Simulation summary

monoclinic Cu₃ScAl₂Se₆ in C2 / r²SCAN+D3(BJ) / average volume per atom: 21.9 Å^3/atom
PbMg4Se2Te3 in I-4m2 / PBEsol / formation energy per atom: -0.80 eV/atom
rhombohedral Ta₆Al₇ in R3̄m, -1% uniaxial strain along [11-20] / r²SCAN / average volume per atom: 16.0 Å^3/atom
rhombohedral Sc₂PAlO₆ in R3, on the lattice of Sc2VAlO6 / HSE06 / calculated band gap E_g: 4.03 eV
Mn₂AlB₂ MAB phase, spins up-up-down / OFR2 / density of states within about 0.4 eV of the Fermi energy: 0.508 states/eV per atom / near-E_F spin polarization: 18.24 % / highest spin moment of any atom: 0.370 μB [experiment: Mn2AlB2 (Cmmm): ordered moment 0.71 μB (for Mn, 1.6 K, neutron powder diffraction)]
tetragonal Ti₄ZnRh in P4/nmm, +1.5% uniaxial strain along [110], other dimensions held / PBEsol / density of states within about 0.4 eV of the Fermi energy: 0.752 states/eV per atom / E(ε) − E(0): 1.936 meV atom⁻¹ / uniaxial stress (tension positive): 3.395 GPa
monoclinic C₄H₉N₅ in C2/c, -0.5% biaxial strain in the (001) plane / B3PW91 / calculated smallest direct gap: 7.296 eV
tetragonal LiRhSi₂ in P4/nmm / SevenNet-l3i5 (machine-learned potential) (remark: doubtful: the cell is unstable against strain in DFT) / elastic stiffness coefficient c11: 83.16 GPa / elastic stiffness coefficient c12: 106.0 GPa / elastic stiffness coefficient c13: 90.88 GPa / elastic stiffness coefficient c33: 244.2 GPa / elastic stiffness coefficient c44: 28.55 GPa
tetragonal FeSi₂ in I4/mmm / r²SCAN / density of states within about 0.2 eV of the Fermi energy: 0.344 states/eV per atom / mean Fermi speed: 5.869 10⁵ m/s / near-E_F spin polarization: 54.31 % / highest spin moment of any atom: 1.927 μB / total energy with respect to the Cmce structure: 297.3 meV atom⁻¹
monoclinic MgZnSSe in P2/m, at 9 GPa / r²SCAN / average volume per atom: 16.6 Å^3/atom
orthorhombic PbZrSe₃ in Amm2 / r²SCAN / calculated density: 5.949 g/cm^3 / ⟨d_NN⟩: 2.634 Å / unit cell dimension a: 5.254 Å / unit cell dimension b: 7.367 Å / unit cell dimension c: 7.721 Å / mean distance d_avg of the 6 nearest atoms from the Zr site: 2.665 Å
Au5Bi in P2/m / BEEF-vdW / lowest q = 0 optical phonon frequency ν_opt (minus sign if imaginary): 30.58 cm-1
orthorhombic Ti₂Mo₅Co in Pmmm, +1% uniaxial strain along [100] / PBEsol / unit cell dimension a: 3.143 Å / unit cell dimension b: 4.357 Å / unit cell dimension c: 8.605 Å / calculated density: 8.941 g/cm^3 / ⟨d_NN⟩: 2.620 Å / shortest Co–neighbor distance in the first coordination shell: 2.592 Å
Rb2SnCl4 in C2/m / r²SCAN / unit cell dimension a: 12.98 Å / unit cell dimension b: 4.331 Å / unit cell dimension c: 8.774 Å / calculated density: 3.225 g/cm^3 / ⟨d_NN⟩: 2.980 Å / angle β between the conventional lattice vectors a and c: 115.8 deg
cubic Sr₂Au₆In in Fm3̄m, at 2 GPa / r²SCAN-L / density of states within about 0.2 eV of the Fermi energy: 0.238 states/eV per atom
triclinic Ag₅Al₄ in P1̄ / EAM (force field) / average volume per atom: 16.9 Å^3/atom
rhombohedral HgMgS₂ in R3m / PBEsol (remark: without LO-TO splitting) / maximum zone-center phonon frequency (no LO-TO splitting): 329 cm-1
orthorhombic Ag₂HgGeS₂Se₂ in Fmm2 / r²SCAN / average volume per atom: 24.8 Å^3/atom
monoclinic CdHgZn₂Te₄ in Pm, +1.2% biaxial strain in the (001) plane / PBEsol (remark: doubtful: the gap is so narrow that the bands may be inverted) / m_e*: 0.03 mₑ
trigonal TeSbCl in P3m1 / RPA@r²SCAN / formation energy per atom: -0.47 eV/atom
tetragonal MnIr₂Al₃ in P4/mmm, -2.4% biaxial strain in the (110) plane / PBEsol / calculated band gap E_g: 0.00 eV
rhombohedral CdMoF₆ in R3̄, +1.6% biaxial strain in the (0001) plane / PBEsol / average volume per atom: 15.7 Å^3/atom
rutile SnO₂ in P4₂/mnm / SevenNet-0 (machine-learned potential) / average volume per atom: 12.6 Å^3/atom [experiment: volume 11.91 Å³/atom (diffraction)]
tetragonal Ta₃Ni₄ in I4/mmm, -0.8% biaxial strain in the (110) plane / r²SCAN / unit cell dimension a: 3.140 Å / unit cell dimension c: 19.23 Å / calculated density: 13.63 g/cm^3 / ⟨d_NN⟩: 2.554 Å / shortest Ta–neighbor distance in the first coordination shell: 2.553 Å / maximum first-shell Ta–neighbour separation r_max: 3.140 Å